Calculated properties

[PBEsol+SOC] IrNiCu (P3m1): net magnetization = 0.21 μB per atom
[DFT-HSE06] AlB2-type ZrB2 (P6/mmm), -2.4% uniaxial strain along [1-100]: theoretical Eg = 0.00 eV
[PET-MAD-S 1.6 (machine-learned potential)] Ag2AlAsS4 (P1), +2.4% biaxial strain in the (001) plane, other dimensions held (remark: without LO-TO splitting): ω_max(Γ) = 491 cm^-1
[DFT-r2SCAN] SrMgAl3 (I-4m2): average volume per atom = 23.6 Å3/atom
[PET-MAD-S 1.6 (machine-learned potential)] ZrSiC2 (Pmn21): formation energy from the elements = -0.29 eV atom⁻¹
[DFT (LDA)] InB4NSb4 (R3m): formation energy from the elements = 0.22 eV atom⁻¹
[DFT-HSE06] luzonite-type InGa3N4: theoretical Eg = 2.15 eV; vs experiment: In0.25Ga0.75N (alloy, wurtzite, P63mc): band gap = 2.71 eV (film, spectroscopic ellipsometry)
[DFT-PBEsol] HfTa3Nb2C6 (P3m1): elastic constant C33 = 569.0 GPa, elastic constant C44 = 261.5 GPa, Poisson's ratio from the Hill-averaged bulk and shear moduli = 0.215, aggregate compressional wave velocity VP = 7.145 km/s, polycrystalline transverse sound velocity = 4.305 km/s, θD from the mean sound velocity = 634.2 K